Compound & Symmetry & System & Functional & Calculated minimum vertical band gap [eV] & lab value \\
\hline
Ti3ZrSe12 & Cm & -0.5% uniaxial strain along [100] & r²SCAN+D3(BJ) & 0.443 & - \\
β-PbO & Pbcm & - & HSE06 & 3.231 & PbO (P4/nmm): smallest direct gap = 2.84 eV (300 K, optical absorption) \\
sulvanite-type Cu3TaS4 & P-43m & - & MVS & 2.672 & - \\
Ba4PbO5 & I4/m & - & SCAN+rVV10 & 2.794 & - \\
MgZnTe2 & Pmn21 & - & HLE16 & 2.561 & - \\
Al2GeS & I-42d & at 4 GPa & SCAN0 & 2.932 & - \\
MgCN2 & R-3m & -3% uniaxial strain along [0001], other dimensions held & rev-vdW-DF2 & 4.487 & - \\
Na2CrO4 & R-3 & +1% biaxial strain in the (0001) plane, other dimensions held & HSE06 & 4.419 & - \\
Bi2S2Se & R-3m & - & r²SCAN+D3(BJ) & 1.083 & - \\
InBi2S4I & C2/m & +1.5% biaxial strain in the (001) plane & HSE06 & 2.083 & - \\
Li4SnS4 (lithium orthothiostannate) & I-42m & - & LDA & 2.638 & Li4SnS4 (orthorhombic, Pnma): band gap = 3.54 eV \\
Sn3STe2 & Cm & - & HISS & 0.598 & - \\
C4Cl4S3 & P-1 & at 3 GPa & LDA & 1.389 & - \\
Cs3TaSe4 & I-42m & at 1.5 GPa & DD-RSH-CAM & 4.258 & - \\
C14H10N4O4 & P-1 & at 0.5 GPa & rVV10 & 2.475 & - \\
Pb8Se5STe2 & F222 & - & r2SCAN & 0.541 & - \\